Q: What does vdW-DF-cx, Reuss's bound, as under hydrostatic pressure give for alpha-BiB3O6 (C2)?
A: The bulk modulus K is 18 GPa.
As measured, it has a bulk modulus of 38 GPa (high-pressure powder XRD).

Task: estimate the AM05 result for CaCu5-type LaNi5.
Answer: total magnetic moment per atom 0.21 μB/atom

Q: What does revPBE give for AgAsSe2 (R-3m)?
A: The average volume per atom is 22.4 Å³ per atom.
When AgAsSe2 (R-3m) is measured, the volume is 22.54 Å³/atom (diffraction).

Q: What does r2SCAN0 give for ErVO4 (I41/amd)?
A: The elastic stiffness constant C33 is 358 GPa, the elastic stiffness constant C44 is 55.5 GPa and the elastic stiffness constant C66 is 21.7 GPa.
Experimentally, it has a C33 of 313 GPa (Brillouin scattering), a C44 of 50.1 GPa (Brillouin scattering) and a C66 of 17.7 GPa (Brillouin scattering).

Task: estimate the HSE06+D3 result for SbSeI (Pnma) (remark: the highest of several in any direction).
Answer: zone-centre longitudinal optic mode frequency 231 1/cm

Task: estimate the r²SCAN result for cubic perovskite BaTiO3.
Answer: elastic stiffness constant C12 113 GPa and elastic stiffness constant C13 113 GPa
When it is measured, the C12 is 140 GPa (cubic).

Task: estimate the HSE06 result for hexagonal Laves phase GdRu2.
Answer: μ_spin(Gd) 7.23 Bohr magnetons and μ_spin(Ru) 0.88 Bohr magnetons

Task: estimate the revPBE+D3 result for YAg2 (I4/mmm).
Answer: a 3.656 Å and cell parameter along the c axis 9.142 Å
Experimentally, it has a = 3.701, c = 9.201 Å (MoSi2 type).

Task: estimate the revTPSS result for Mg2Si (Fm-3m).
Answer: P-wave velocity 7.70 km/s, transverse sound velocity 4.83 km/s and Θ_D 572 K
Measurements on Mg2Si (Fm-3m) find a Debye temperature of 450 K (300 K).

Q: What does RPBE give for andradite garnet Ca3Fe2Si3O12?
A: The elastic stiffness constant C33 is 219 GPa, the elastic stiffness constant C44 is 67.4 GPa and the elastic stiffness constant C66 is 67.4 GPa.
In the lab, it shows a C44 of 85 GPa (andradite, garnet, single crystal, 298 K, 96 mol% andradite).

Task: estimate the r2SCANh result for YAG (Y3Al5O12) (Ia-3d) (on the r2SCAN structure).
Answer: theoretical bandgap 6.00 eV
In the lab, it shows an optical gap of 6.2 eV (garnet, approximate, ultraviolet absorption).

Task: estimate the PBE result for TaCl5 (C2/m).
Answer: formation energy -1.40 eV per atom
In experiments on it, the formation enthalpy is -859 kJ/mol (monoclinic, 298 K).

Q: What does B3LYP give for RbSn2Br5 (I4/mcm)?
A: The theoretical bandgap is 3.71 eV.
When RbSn2Br5 (I4/mcm) is measured, the optical gap is 3.2 eV (powder, optical spectroscopy).

Q: What does PBE0 give for Zr3Al (Pm-3m)?
A: The bulk modulus K is 104 GPa.

Q: What does r2SCAN0 give for α-Bi2Mo3O12?
A: The formation energy is -1.81 eV per atom.

Task: estimate the r2SCAN+rVV10, harmonic result for BiTeI (P3m1).
Answer: maximum phonon frequency at Γ with the non-analytical term correction 156 1/cm